Simulation summary

With r²SCAN+rVV10, we obtain for SeTe5Ti2Zr in P3m1, No. 156 a calculated band gap of 0.00 eV.
With HISS, we obtain for CoCuNi8Sn2 in P3m1, No. 156 (remark: doubtful: the cell isn't fully relaxed) a calculated band gap of 0.00 eV.
Calculations on Ba2CaLi4P4Sr in C2/m, No. 12 (+1.5% [100] uniaxial strain) with GGA-PBEsol yield a calculated band gap of 0.76 eV.
With HSE06 hybrid DFT, we obtain for O5TaV in Pmc2_1, No. 26 (biaxial ε∥ = +3%, (001) plane) a calculated band gap of 2.75 eV.
With r2SCAN meta-GGA, we obtain for AsBiPd6 in R-3m, No. 166 (+0.75% [0001] uniaxial strain) a calculated band gap of 0.00 eV.
Calculations on F6GaInSn in P3, No. 143 with Hartree-Fock yield a calculated band gap of 9.91 eV.
With GGA-PBEsol, we obtain for C5Si3TaTi in Cm, No. 8 a calculated band gap of 0.00 eV.
Calculations on Ge2Ga2Te5 in P-3m1 (+0.5% biaxial strain in the (0001) plane) with DFT-LDA yield a calculated band gap of 0.00 eV.
Calculations on CoS3Sb in C2/m, No. 12 with rev-vdW-DF2 (remark: doubtful: the gap is so narrow that the bands may be crossed or inverted) yield a calculated band gap of 0.11 eV.
Calculations on BBaS4Y in C2/m, No. 12 (lattice parameters set to BaBiBS4 values) with GGA-PBEsol yield a calculated band gap of 1.56 eV.
With rVV10, we obtain for Co3FeNi3 in P6_3/m, No. 176 (biaxial ε∥ = -1.2%, (0001) plane) a calculated band gap of 0.00 eV.
With DFT-LDA, we obtain for Ga3Al2P4Sb in R3m (-2.25% biaxial strain in the (11-20) plane, other dimensions held) a calculated band gap of 0.00 eV.
Calculations on BeMn3Te4 in P-4m2, No. 115 (+1.5% [110] uniaxial strain) with PBEsol+DMFT yield a calculated band gap of 2.21 eV.
With HSE06+D3(BJ), we obtain for SeO2 (selenium dioxide) in P4_2/mnm, No. 136 (remark: doubtful) a calculated band gap of 0.39 eV.
With r²SCAN+D3(BJ), we obtain for Sn2TaTe8Zr in P2/m, No. 10 a calculated band gap of 0.00 eV.
With r2SCAN meta-GGA, we obtain for SnSe (tin selenide) in F-43m, No. 216 (remark: doubtful: so small a gap may close between the k-points) a calculated band gap of 0.02 eV. Experimentally, SnSe (B29, Pnma) has a band gap of 0.88 eV.
With HSE06 hybrid DFT, we obtain for α-PbO in P4/nmm a calculated band gap of 1.89 eV. As measured, it has a band gap of 1.94 eV (an indirect gap, at 300 K, by optical absorption, on a single crystal).
Calculations on NbRu4VZn2 in P4/mmm, No. 123 (-0.5% [110] uniaxial strain) with GGA-PBEsol yield a calculated band gap of 0.00 eV.
Calculations on β1-trinickel silicide (biaxial ε∥ = +1%, (110) plane) with HSE06 hybrid DFT yield a calculated band gap of 0.00 eV. Measurements on unstrained Ni3Si (Pm-3m) find a band gap of 0 eV (metallic, no gap).
Calculations on I6NbV in P-31m, No. 162 (-1.5% [11-20] uniaxial strain) with rev-vdW-DF2 (remark: doubtful: the cell isn't fully relaxed) yield a calculated band gap of 0.00 eV.
With HSE06 hybrid DFT, we obtain for Pb5HgSe6 in C2/m (+1.5% biaxial strain in the (001) plane, other dimensions held) a calculated band gap of 0.76 eV.
Calculations on O7Sr3Zr2 in I4/mmm, No. 139 with HSE06 hybrid DFT yield a calculated band gap of 4.78 eV.
Calculations on C10H8Br2F2Sb2Pt in P-1 (+1% biaxial strain in the (100) plane) with r²SCAN+D3(BJ) yield a calculated band gap of 0.41 eV.
Calculations on C5Si2TiV2 in P3m1, No. 156 with HSE06 hybrid DFT yield a calculated band gap of 0.00 eV.